Simulation summary

| Formula | Symmetry | System | Theory | Remark | Result | experiment |
|---|---|---|---|---|---|---|
| Co3Ni2Pd | P-6m2 | -1% (11-20) biaxial strain | r2SCAN | - | relative change in the (11-20) interplanar spacing 1.074 % | - |
| ordered In0.75Al0.25P0.75As0.25 | Amm2 | +1.2% (010) biaxial strain | PBEsol | - | theoretical direct band gap 0.688 eV | - |
| CGaNb2 | R-3m | - | PET-MAD-S 1.6 (machine-learned potential) | - | ΔHf -0.59 eV per atom | - |
| InSnSr | P6_3mc | - | HSE06 | - | theoretical electronic band gap 0.00 eV | - |
| ordered Cs0.5Na0.5MgSb | P4mm | - | r2SCAN | - | volume 34.7 Å^3/atom | - |
| ordered AgZnAl0.5Ga0.5Se3 | P1 | - | BEEF-vdW | doubtful: the gap is so narrow that the bands may be inverted | electron effective mass m* 0.08 mₑ | - |
| Cs2MoO2S2 | C2/c | - | r2SCAN | - | volume 29.1 Å^3/atom | - |
| C3W4 | Cmmm | in the unit cell of V4C3 | vdW-DF2 | - | average DOS within approximately ±0.2 eV of the Fermi level 0.336 states/eV per atom | - |
| Na2Pd3 | C2/m | - | PBEsol+SOC | - | average DOS within approximately ±0.4 eV of the Fermi level 0.763 states/eV per atom | - |
| Y3LuO6 | P3m1 | - | HSE06+BSE | - | n(589 nm) with excitonic effects 2.136 | - |
| RbNa2Sc3Te6 | Cm | - | LDA | - | ΔHf -1.19 eV per atom | - |
| K2InH5 | P4/mmm | - | vdW-DF3-opt1 | - | volume 17.0 Å^3/atom | - |
| AsCu3S4 | P-43m | - | r²SCAN-L | - | volume 18.4 Å^3/atom | AsCu3S4 (Pmn21): volume 18.37 Å³/atom (diffraction) |
| CuIr2Zn5 | I4/mmm | - | MACE-MPA-0 (machine-learned potential) | - | compression modulus 159 GPa | - |
| NiAuSn2 | P-3m1 | - | r2SCAN | - | average DOS within approximately ±0.4 eV of the Fermi level 0.432 states/eV per atom; maximum zone-centre vibrational frequency of the computational cell 223.3 cm⁻¹; ΔH_mix relative to AuSn (P63/mmc) and NiSn (P63/mmc) -26.46 meV/atom | - |
| AgAl6CuTi4 | C2/m | - | SOGGA | - | average DOS within approximately ±0.4 eV of the Fermi level 0.524 states/eV per atom | - |
| ordered ScSi0.5Ge0.5 | Pm | - | rSCAN | doubtful: it includes the strain energy of another functional's geometry | ΔH_mix relative to ScSi (Cmcm) and ScGe (Cmcm) 10.20 meV/atom | - |
| Mo2PtRh | Pmmm | - | LDA | - | average DOS within approximately ±0.2 eV of the Fermi level 0.783 states/eV per atom; Fermi-surface average of vF 4.238 10⁵ m/s | - |
| AgCsF6Fr2 | Fm-3m | - | r2SCAN | - | ΔHf -2.24 eV per atom | - |
| ordered Ga0.5Al0.5As0.25Sb0.75 | Cm | in the unit cell of Ga2Al2PSb3 | r2SCAN | without LO-TO splitting | highest phonon wavenumber at q = 0 (without LO–TO splitting) 347 cm⁻¹ | - |
| AlGeNi | F-43m | at a pressure of 4 GPa | HSE06 | - | lowest optical phonon frequency at Γ (imaginary shown as negative) 224.4 cm⁻¹ | - |
| OZn | - | - | r2SCAN | - | maximum zone-centre vibrational frequency of the computational cell 544.1 cm⁻¹ | - |
| CaBiS2Br | C2/m | - | PBEsol | - | mean electronic dielectric constant ε∞ 6.517; directionally averaged long-wavelength refractive index 2.553 | - |
| MnRh2Al | Fm-3m | - | HSE06 | without LO-TO splitting | highest phonon wavenumber at q = 0 (without LO–TO splitting) 289 cm⁻¹ | - |